Calculated properties

compound  space group  system  method  remark  result  experiment
L10 CoPt  No. 123  (110) slab, film thickness 5.6 Å  GGA-PBEsol  -  mean distance to the nearest neighbour 2.584 Å; distance between the film's outermost nuclei 3.721 Å; shortest distance between two atoms 2.562 Å  -
Na1 S2 Yb1  No. 166  (11-20) slab, film thickness 3.9 Å  HSE  4f levels left out  computed band gap 4.05 eV  bulk Na1 S2 Yb1 (R-3m): band gap = 2.7 eV (optical absorption)
La1 Li3 P1 Sb1  No. 156  (11-20) slab, film thickness 8.9 Å  PET-MAD-S 1.6 (machine-learned potential)  -  surface energy 0.75 J/m2  -
NaLiTaNbO6  R3  -  PW91  doubtful: it includes the strain energy of another functional's geometry  formation energy -2.65 eV/atom  -
beta-PbF₂  -  -  DFT-LDA  -  computed band gap 4.25 eV  band gap = 5.0 eV (CaF2 type, approximate)
MnP-type PdGe  -  (010) slab, film thickness 5.3 Å  GGA-PBEsol  -  work function 4.56 eV  -
CdHgTe2  R3m  (11-20) surface, 4.6 Å film  HSE  -  computed smallest direct gap 2.312 eV  -
Na2FeO4  Cmcm  Mg substituting for Na (6-fold site), 25% Mg  r2SCAN+rVV10  -  computed gap between filled and empty levels 0.000 eV  -
CoFe  P21/m  -  GGA-PBEsol  -  magnetic moment 2.20 μB/atom  CoFe (Pm-3m): saturation moment per atom = 2.4 μB (nearly complete atomic order)
Sb2 Se2 Te1  No. 166  two-dimensional (2D) nanosheet, thickness of 2 layers  r2SCAN+rVV10  -  ionization potential 5.20 eV  -
Hf1 Nb1 O8 Ta1 Ti1  No. 35  -  r²SCAN  doubtful: it includes the strain energy of another functional's geometry  formation energy -3.18 eV/atom  -
ordered AlAs₀.₇₅P₀.₂₅  No. 215  -  GGA-PBEsol  -  computed band gap 1.23 eV  -
Hf1 Se4 Sn1  -  two-dimensional (2D) nanosheet  GGA-PBE  -  work function 5.76 eV  -
ZnTiAs2S8  C2  sheet, 1 layer  DFT-LDA  -  electron affinity 5.72 eV  -
alpha-cristobalite SiO₂  No. 92  (100) slab, film thickness 10.2 Å  PBE+D3  -  electron affinity 4.95 eV  SiO2 (phase not stated): electron affinity = 0.9 eV
S4 Sn1 Ta1  No. 10  two-dimensional (2D) nanosheet, 1 layer thick  rev-vdW-DF2  -  cleavage energy 0.38 J/m2  -